Calculated properties

crystal & space group & case & method & remark & result & experimental value \\
\hline
Zr3SiO8 & Pmm2 & on the lattice of Zr3TiO8 & DFT (LDA) & - & calculated band gap 2.3 eV & - \\
CdCl2-type nickel dichloride & - & - & rev-vdW-DF2 & without LO-TO splitting & top zone-centre optical mode 260 cm^-1 & - \\
tetragonal scandium orthoniobate (ScNbO4) & #115 & at 20 GPa & DFT-HSE06 & - & calculated smallest direct gap 3.803 eV & ScNbO4 (monoclinic wolframite-type, P2/c) at ambient pressure: band gap = 4.8 eV (powder, UV-vis diffuse reflectance) \\
InGa4AlN6 & Cm & - & PET-OMat-S (machine-learned potential) & - & Debye temperature from elastic constants 591.7 K & - \\
monoclinic FeRbPBr & #9 & +3% uniaxial strain along [001] & DFT (LDA) & doubtful & DOS within ~0.2 eV of EF 0.660 states/eV per atom & - \\
rock-salt PbTe & Fm-3m & - & GW (G0W0@PBE) & - & calculated band gap 1.1 eV & band gap = 0.3 eV (approximate) \\
rhombohedral copper indium oxide (CuInO2) & #160 & +1.5% uniaxial strain along [11-20] & DFT-PBE & - & volume per atom 14 A^3/atom & unstrained CuInO2 (R-3m): volume = 13.60 Å³/atom (diffraction) \\
cubic Cd3Na2S4 & #215 & - & DFT-PBEsol & without LO-TO splitting & top zone-centre optical mode 332 cm^-1 & - \\
zinc-blende ZnS & - & - & DFT-PBE & without LO-TO splitting & top zone-centre optical mode 264 cm^-1 & highest zone-centre phonon = 276.9 cm⁻¹ (inelastic neutron scattering at room temperature) \\
thortveitite-type YDS & - & +1.6% uniaxial strain along [001], other dimensions held & MACE-MPA-0 (machine-learned potential) & - & elastic strain energy 1.959 meV/atom; applied uniaxial stress (σ > 0 for tension) 2.897 GPa & - \\
Ta2O5 & Cmmm & +2% biaxial strain in the (100) plane, other dimensions held & DFT-PBEsol & - & average nearest-neighbor distance 1.961 Å; shortest bond length from Ta to its first coordination sphere 1.926 Å; longest Ta–neighbour distance in the first coordination sphere 2.236 Å & - \\
cubic InPd & #221 & +3% biaxial strain in the (001) plane & DFT-PBE & without LO-TO splitting & top zone-centre optical mode 128 cm^-1 & - \\